xenotime YPO4 [I41/amd] / PBEsol / elastic stiffness constant C$_{33}$ 364.2 GPa / elastic stiffness constant C$_{44}$ 74.14 GPa / ν$_{VRH}$ 0.310 / longitudinal acoustic velocity (polycrystalline average) 7.351 km/s / polycrystalline transverse sound velocity 3.860 km/s / Debye temperature from elastic constants 563.6 K
brucite MgH$_2$O$_2$ / PBE+D3(BJ) / elastic stiffness constant C$_{33}$ 78.46 GPa / elastic stiffness constant C$_{44}$ 29.84 GPa / ν$_{VRH}$ 0.198 [lab value: C33 = 46.3 GPa (brucite, trigonal, single crystal, 300 K, Brillouin scattering), C44 = 21.7 GPa (brucite, trigonal, single crystal, 300 K, Brillouin scattering)]
rhombohedral aluminum carbide [R$\bar{3}$m] / PBEsol / elastic stiffness constant C$_{33}$ 370.0 GPa / elastic stiffness constant C$_{44}$ 105.3 GPa / ν$_{VRH}$ 0.219 / longitudinal acoustic velocity (polycrystalline average) 10.33 km/s / polycrystalline transverse sound velocity 6.196 km/s / Debye temperature from elastic constants 904.8 K
lutetium nickel borocarbide [I4/mmm] / PBEsol / elastic stiffness constant C$_{33}$ 325.1 GPa / elastic stiffness constant C$_{44}$ 59.93 GPa / ν$_{VRH}$ 0.329 / longitudinal acoustic velocity (polycrystalline average) 5.970 km/s / polycrystalline transverse sound velocity 3.016 km/s / Debye temperature from elastic constants 463.1 K [lab value: C33 = 306.8 GPa (77 K, ultrasonic phase method), C44 = 59.7 GPa (77 K, ultrasonic phase method), Debye temperature = 360 K (calorimetric, specific heat)]
Ag$_2$SrSi$_2$ [I4/mmm] / PBEsol / elastic stiffness constant C$_{33}$ 149.0 GPa / elastic stiffness constant C$_{44}$ 55.77 GPa / ν$_{VRH}$ 0.263 / longitudinal acoustic velocity (polycrystalline average) 4.911 km/s / polycrystalline transverse sound velocity 2.787 km/s / Debye temperature from elastic constants 342.4 K
TaWMoP3 [P3m1] / r²SCAN / elastic stiffness constant C$_{33}$ 486.0 GPa / elastic stiffness constant C$_{44}$ 190.9 GPa / polarization-averaged intraband plasma energy 4.523 eV / unscreened plasma energy in the basal plane 4.113 eV / Drude plasma frequency for light polarized along c 5.249 eV / direction-averaged ρλ 12.95 10⁻¹⁶ Ω m²
ordered Mg$_{0.5}$Cd$_{0.5}$Te [P3m1] / PBEsol / elastic stiffness constant C$_{33}$ 62.99 GPa / elastic stiffness constant C$_{44}$ 10.39 GPa / ν$_{VRH}$ 0.357 / longitudinal acoustic velocity (polycrystalline average) 3.384 km/s / polycrystalline transverse sound velocity 1.595 km/s / Debye temperature from elastic constants 165.3 K
In2AlAs3 [P3m1] / PBEsol / elastic stiffness constant C$_{33}$ 114.8 GPa / elastic stiffness constant C$_{44}$ 26.30 GPa / ν$_{VRH}$ 0.287 / hardness (Vickers, empirical estimate) 4.539 GPa / longitudinal acoustic velocity (polycrystalline average) 4.461 km/s / polycrystalline transverse sound velocity 2.439 km/s